First-principles data

C10H8Cl2MnN2 (space group Pban) by r²SCAN+rVV10 → G-modulus 8.8 GPa, Young's modulus E 23.9 GPa, ν 0.35, density 1.88 g/cm³, incompressibility K 21.4 GPa, elastic anisotropy index Aᵁ 19
LaPd3Al5 (space group Cmcm) by r²SCAN → L* 77, a* 5, colour coordinate b* 9, CIELAB chroma C* 11
C4H10I3NOPb (space group P2_12_12_1) by r²SCAN+rVV10 → bulk modulus 13 GPa
Ag3GaAl6 (space group P-3m1) by r²SCAN → nearest-neighbour Ag–Al distance 2.77 Å, nearest-neighbour Ga–Al distance 2.83 Å
LiGeF5 (space group C2/c) by r²SCAN → heat of formation -2.8 eV atom⁻¹
SrNiPtGe2 (space group I-4m2) by r²SCAN → C11 155 GPa, C12 36.9 GPa, C13 59.1 GPa, C33 107 GPa, C44 37.4 GPa, C66 15.8 GPa
ordered Ag3In0.5Ga0.5 (space group R-3) by r²SCAN → computed bandgap 0.0 eV
CrSnS2 (space group C2/m) by r²SCAN → average Bader volume of Cr 9.3 Å³, average Bader volume of Sn 28.3 Å³, average Bader volume of S 23.0 Å³
BaAg2Al2 (space group I4/mmm) by r²SCAN → G-modulus 19.9 GPa, Young's modulus E 52.7 GPa, ν 0.32, density 5.65 g/cm³, incompressibility K 49.2 GPa, elastic anisotropy index Aᵁ 2.4
C4H12N6O3 (space group P-1) by r²SCAN+rVV10 → G-modulus 6.8 GPa, Young's modulus E 17.7 GPa, ν 0.30, density 1.50 g/cm³, incompressibility K 14.2 GPa, elastic anisotropy index Aᵁ 1.2
V2O2F3 (space group Cc) by r²SCAN+U → nearest-neighbour V–O distance 1.73 Å, nearest-neighbour V–F distance 1.92 Å
Ca5Ag5Zn2 (space group C2/m) by r²SCAN → imaginary part of the dielectric constant due to interband transitions at 0.5 eV 95, imaginary part of the dielectric constant due to interband transitions at 0.75 eV 52, imaginary part of the dielectric constant due to interband transitions at 1 eV 32, imaginary part of the dielectric constant due to interband transitions at 1.25 eV 22, imaginary part of the dielectric constant due to interband transitions at 1.5 eV 14, imaginary part of the dielectric constant due to interband transitions at 2 eV 8.6
Sr2In5Sn (space group I4mm) by r²SCAN → width of the hyperbolic region 0.00 eV, interband ε_2 averaged over 800–2500 nm 39
Lu2Cu(SO4)2(TeO3)2 (space group P-1) by r²SCAN → C24 -2.3 GPa, C25 4.0 GPa, C26 17.7 GPa, C34 -0.6 GPa, C35 -6.3 GPa, C36 -1.4 GPa
Zr3Cu4Si4 (space group Immm) by r²SCAN → average Bader volume of Zr 14.3 Å³, average Bader volume of Cu 14.4 Å³, average Bader volume of Si 16.6 Å³
Ruddlesden-Popper Ba3Zr2S7 (space group I4/mmm) by GW (G0W0 from r²SCAN) → computed bandgap 1.6 eV [lab value: Ba3Zr2S7 (P42/mnm): band gap = 1.28 eV (single crystal, 295 K, photoluminescence peak)]